We ran optB88-vdW on Ru3Si2B2 [Cmmm] and found that its formation energy is -0.1 eV/atom.
When Ag3Au8 [C2/m] is calculated with OFR2, the density of states within about 0.4 eV of the Fermi level is 0.269 states/eV per atom.
We ran LDA+U on KBiHf2O6 [R3] (remark: doubtful) and found that its hole mass (harmonic mean over directions) is 1.919 m_e.
When NiZr2HfSi4 [Pm] is calculated with r²SCAN, the density is 6.638 g/cm³, the mean distance to the nearest neighbour is 2.482 Å, the lattice constant a is 5.088 Å, the lattice constant b is 3.746 Å, the lattice constant c is 7.078 Å and the β of the conventional cell is 99.44 °.
We ran BEEF-vdW on Bi2In2Au5Co [P3m1] (remark: doubtful) and found that its density of states within about 0.2 eV of the Fermi level is 0.501 states/eV per atom.
We ran HSE on NiPbC2O6 [R-3m] (under 5 GPa) and found that its change in volume is -5.057 %.
When Al5N3PAs [R3m] is calculated with PET-MAD-S 1.6 (machine-learned potential), the formation energy is -0.9 eV/atom.
We ran r²SCAN on LuLaGeN2O2 [P3m1] and found that its volume is 17 Å³/atom.
We ran PBEsol+SOC on IrNdSb [I41md] (under 3 GPa) and found that its density of states within about 0.2 eV of the Fermi level is 2.160 states/eV per atom, its largest spin moment on one atom is 2.946 μB and its largest orbital moment on one atom, in size is 1.869 μB.
We ran r²SCAN on Cd4Hg2SeSTe4 [C222] (+1% biaxial strain in the (001) plane) and found that its volume is 33 Å³/atom.
When YNaRbCsCl6 [F-43m] (-2.4% biaxial strain in (001), no Poisson relaxation) is calculated with MACE-MPA-0 (machine-learned potential), the energy relative to the unstrained cell is 6.128 meV/atom and the mean in-plane stress, positive in tension is -1.378 GPa.
We ran SOGGA on CoIrAl [F-43m] and found that its density of states within about 0.2 eV of the Fermi level is 0.708 states/eV per atom, its mean Fermi velocity is 3.477 10⁵ m/s, its spin polarisation near the Fermi level is -63.03 % and its largest spin moment on one atom is 1.771 μB.
We ran PET-OMat-S (machine-learned potential) on TiZr4ScGe4 [P4/m] and found that its shear modulus (Hill average) is 67.08 GPa, its Young's modulus (Hill average) is 168.5 GPa, its elastic constant C11 is 202.8 GPa, its elastic constant C12 is 56.76 GPa, its elastic constant C13 is 87.39 GPa and its elastic constant C33 is 167.1 GPa.
When PtHf2Ge [P21/m] is calculated with SevenNet-0 (machine-learned potential) (remark: without LO-TO splitting), the highest zone-center phonon is 204 cm-1.
When Ga2Ni4GdLa [P-6m2] (under 4 GPa) is calculated with GGA-PBEsol, the change in volume is -4.093 %.
When PbS [Amm2] (+0.5% isotropic strain within the (001) plane) is calculated with sX-LDA, the calculated smallest direct gap is 0.846 eV. As measured, unstrained PbS (rocksalt, Fm-3m) has a smallest direct gap of 0.41 eV (300 K, direct).
When AlGa4N2As3 [R3m] is calculated with r²SCAN, the calculated band gap is 0.0 eV.
When In2PtGeO6 [R3] (+3.6% strain along [0001], no Poisson relaxation) is calculated with HSE, the energy relative to the unstrained cell is 9.689 meV/atom and the uniaxial stress, positive in tension is 7.648 GPa.
We ran r²SCAN on AmSb [R-3m] and found that its volume is 33 Å³/atom. Experimentally, AmSb (Fm-3m) has a volume of 30.37 Å³/atom (diffraction).
When Ga2Cu3Ni3 [Pmmm] (+3% biaxial strain in (010), no Poisson relaxation) is calculated with GGA-PBEsol, the calculated band gap is 0.0 eV.
When Fe5Co2Pt [R3m] is calculated with MACE-MPA-0 (machine-learned potential) (remark: without LO-TO splitting), the highest zone-center phonon is 253 cm-1.
When Ti5C4 [I4/m] is calculated with TM, the density of states within about 0.2 eV of the Fermi level is 0.287 states/eV per atom.
When Ag2BaGeSSe3 [Cm] (under uniaxial strain of -2.25% in the [100] direction) is calculated with HSE, the longest distance from Ge to its first shell of neighbours is 2.355 Å and the mean transverse strain is 0.592 %.
We ran GGA-PBEsol on Tl2Ag2SeS [I-4m2] and found that its energy relative to the P4mm order is -2.019 meV/atom.